4H(b)-tantalum diselenide, -1.6% [112̄0] uniaxial strain by MS0 => average DOS within approximately ±0.4 eV of the Fermi level 0.525 states/eV per atom
Co₆CuAg (#25) by DFT (r2SCAN) => cell volume per atom 11.7 Å³ per atom
Ga₅PAs₃Sb (#44) by optB86b-vdW (remark: doubtful: the gap is so narrow that the bands may be inverted) => mh* (harmonic average over directions) 0.056 m0
Pd₅Au (#123) by vdW-DF-cx => cell volume per atom 15.1 Å³ per atom
V₄AgAuS₈ (#8), at p = 1.5 GPa by DFT (r2SCAN) => a-axis length 6.366 Å, unit-cell edge length b 14.97 Å, lattice parameter c 6.349 Å, ρ_calc 4.850 g/cm³, mean nearest-neighbor separation 2.314 Å, smallest first-neighbour distance of silver 2.319 Å
CoPtAgAl₃ (#139) by hybrid DFT (HSE06) => average DOS within approximately ±0.4 eV of the Fermi level 0.178 states/eV per atom, spin polarization around the Fermi energy 11.32 %, highest spin magnetic moment among all atomic sites 1.590 Bohr magnetons
BiInO3 (Pna21), +0.75% biaxial strain in the (100) plane by DFT (r2SCAN) => d_max from O to its first coordination shell 2.511 Å, lattice strain perpendicular to the (100) planes -0.711 %
C₅H₁₂N₂S (#14) by HSE06+D3(BJ) => lowest ω_opt(Γ) (< 0 if imaginary) 34.31 1/cm
TiTa₇ (#123), +2% strain along the [001] axis, no transverse cell relaxation by EAM (force field) => strain energy 5.246 meV/atom, uniaxial stress (+ tensile, − compressive) 4.690 GPa
C₃H₃IN₂O₃ (#11) by r2SCANh => calculated minimum direct energy gap 3.711 eV
V₂Sb (#139) by r2SCAN-L => cell volume per atom 15.8 Å³ per atom
CsNaZnS₂ (#15), -1.5% [100] uniaxial strain by MACE-MPA-0+D3(BJ) (machine-learned potential) => cell volume per atom 25.8 Å³ per atom
Re2MoTe6 (C2/m), at 8 GPa by optB88-vdW => calculated bandgap 0.00 eV
CoPt₅ (#38) by DFT (r2SCAN) => calculated bandgap 0.00 eV
Ti₂PbN (#166) by DFT-LDA (remark: doubtful: it includes the strain energy of another functional's geometry) => E_f -1.19 eV/atom
Ta₇Ru (#139) by DFT (r2SCAN) => second-order elastic constant C33 315.9 GPa, second-order elastic constant C44 63.15 GPa, Poisson's ratio (Hill) 0.357, longitudinal wave velocity of the polycrystalline aggregate 4.346 km/s, transverse wave speed cT in a polycrystalline solid 2.051 km/s, Debye temperature (elastic) 265.5 K
tin (Sn) (#166) by SOGGA => average DOS within approximately ±0.2 eV of the Fermi level 0.533 states/eV per atom, mean carrier speed at the Fermi energy 12.77 10⁵ m/s
LaSiTe₃ (#162) by r2SCAN+D3(BJ) => cell volume per atom 36.5 Å³ per atom
InSc₄N₅ (#87) by PET-MAD-S 1.6 (machine-learned potential) => cell volume per atom 11.6 Å³ per atom
In₃GaTeSe₂S (#1) by SOGGA11 (remark: doubtful: it includes the strain energy of another functional's geometry) => configurational energy (Pm ordering taken as zero) 6.734 meV/atom
Zr₂TaNbGe₂ (#71), -2.4% isotropic strain within the (001) plane by DFT (PBEsol) => strain energy 24.32 meV/atom, mean in-plane normal stress in the tension-positive convention -9.228 GPa
Pb₂SnCd₂Se₅ (#107) by N12 => calculated bandgap 0.00 eV
HfCo2Ni2In3 (P-4m2) by MACE-MPA-0 (machine-learned potential) => lowest ω_opt(Γ) (< 0 if imaginary) 87.85 1/cm
B2 NiTi (Pm-3m), at 8 GPa by DFT (r2SCAN) => a-axis length 2.947 Å, ρ_calc 6.911 g/cm³, mean nearest-neighbor separation 2.552 Å, smallest first-neighbour distance of titanium 2.552 Å, d_max from Ti to its first coordination shell 2.552 Å, volumetric change -4.140 % [measured: NiTi (austenite, Pm-3m) at ambient pressure: density = 6.45 g/cm³; NiTi (Pm-3m) at ambient pressure: a = 3.015 Å]
HfNb₃Si₂Ge₂ (#6) by PET-MAD-S 1.6 (machine-learned potential) => lowest ω_opt(Γ) (< 0 if imaginary) 109.9 1/cm
Ba₂Li₆In (#164) by hybrid DFT (HSE06) => E_f -0.12 eV/atom
InGa₃S₄ (#160) by HSE06+D3(BJ) (remark: doubtful: it includes the strain energy of another functional's geometry) => E_f -0.76 eV/atom
rutile-type zirconia by B3LYP => calculated minimum direct energy gap 5.491 eV [measured: ZrO2 (monoclinic, P21/c): smallest direct gap = 5.3 eV (electron energy loss spectroscopy)]
ScAl6GaN8 (P3m1) by DFT (r2SCAN) => G_Hill 96.93 GPa, Hill Young's modulus EH 250.1 GPa, second-order elastic constant C11 366.4 GPa, second-order elastic constant C12 128.5 GPa, second-order elastic constant C13 109.4 GPa
C₄H₄N₈ (#14) by rVV10 (remark: doubtful) => mh* (harmonic average over directions) 3.442 m0
Hf₃TiRh₄Si₄ (#6) by DFT (r2SCAN) => cell volume per atom 15.3 Å³ per atom
bcc vanadium, +1% isotropic strain within the (111) plane by DFT (r2SCAN) => cell volume per atom 13.3 Å³ per atom [measured: unstrained V (Im-3m): volume = 13.72 Å³/atom (diffraction)]